DFT results

crystal  symmetry  case  experimental value  theory  remark  volume [Å³/atom]
monoclinic nickel diphosphide  -  -  volume = 14.59 Å³/atom (diffraction)  MACE-MPA-0 (machine-learned potential)  -  14.7
In3PAsSb  Cm  +2.4% biaxial strain in the (100) plane  -  GGA-PBEsol  -  29.9
MgZnAs2O7  C2/m  67% unlike-species pairs, C2 ordering  -  SevenNet-0+D3(BJ) (machine-learned potential)  doubtful: the cells may differ in a second way, such as a distortion that only some of them made, so their differences needn't come from the stated change  12.0
Mg6S3Te2Se  P31m  -  -  PET-OMAD-S (machine-learned potential)  -  26.3